{"compound": "BaAl2As2", "space_group": "P63/mmc", "method": "DFT (LDA)", "bulk modulus [GPa]": 59}
{"compound": "Cs2Ni3Se4", "space_group": "Ibam", "method": "DFT-r2SCAN", "bulk modulus [GPa]": 30}
{"compound": "SnNb2O6", "space_group": "R3", "method": "DFT-r2SCAN", "bulk modulus [GPa]": 34}
{"compound": "Ba8B12S7", "space_group": "P4/mmm", "method": "r2SCAN+rVV10", "bulk modulus [GPa]": 67}
{"compound": "Lu4BiSb3", "space_group": "Pm-3m", "method": "DFT-r2SCAN", "bulk modulus [GPa]": 65}
{"compound": "Ca3Zr5O13", "space_group": "P-1", "method": "DFT-r2SCAN", "bulk modulus [GPa]": 132}
{"compound": "Sr4Ag7S8", "space_group": "P3m1", "method": "DFT-r2SCAN", "bulk modulus [GPa]": 55}
{"compound": "Ti5GeO12", "space_group": "I-4m2", "method": "r2SCAN+U", "bulk modulus [GPa]": 199}
{"compound": "KSc4Zr4Nb2C9F2", "space_group": "R-3m", "method": "r2SCAN+rVV10", "bulk modulus [GPa]": 171}
{"compound": "RbNaDy2O4", "space_group": "P6_3/mmc", "method": "DFT-PBEsol", "bulk modulus [GPa]": 86}
{"compound": "TiV2Tc3", "space_group": "P-3m1", "method": "DFT-r2SCAN", "bulk modulus [GPa]": 251}
{"compound": "PtAlSi", "space_group": "F-43m", "method": "DFT-r2SCAN", "bulk modulus [GPa]": 166}
{"compound": "HfZr3C4", "space_group": "Cmmm", "method": "DFT-r2SCAN", "bulk modulus [GPa]": 235}
{"compound": "Nb2Ge", "space_group": "Pnnm", "method": "DFT-r2SCAN", "bulk modulus [GPa]": 182}
{"compound": "NaGaTe2", "space_group": "I-42d", "method": "DFT-r2SCAN", "bulk modulus [GPa]": 24}
{"compound": "Cu2CdSnTe3Se", "space_group": "Cm", "method": "r2SCAN+rVV10", "bulk modulus [GPa]": 54}
{"compound": "AlTi4Ge2AsO16", "space_group": "Cmmm", "method": "r2SCAN+rVV10", "bulk modulus [GPa]": 244}
{"compound": "V5O9", "space_group": "C2/c", "method": "DFT-r2SCAN", "bulk modulus [GPa]": 121}
{"compound": "ThSiO", "space_group": "Cmcm", "method": "DFT-r2SCAN", "bulk modulus [GPa]": 132}
{"compound": "KPt3Ga4", "space_group": "P4/mmm", "method": "r2SCAN+rVV10", "bulk modulus [GPa]": 104}
{"compound": "rock-salt MgSe", "method": "DFT (LDA)", "bulk modulus [GPa]": 69, "experimental value": "bulk modulus 62.8 GPa (powder, energy-dispersive X-ray diffraction under pressure)"}
{"compound": "MoFe3Al2", "space_group": "P-3m1", "method": "DFT-r2SCAN", "bulk modulus [GPa]": 234}
{"compound": "OsPtAg", "space_group": "R-3m", "method": "DFT-r2SCAN", "bulk modulus [GPa]": 222}
{"compound": "Ca12Cr11TaO48", "space_group": "C222", "method": "r2SCAN+U", "bulk modulus [GPa]": 80}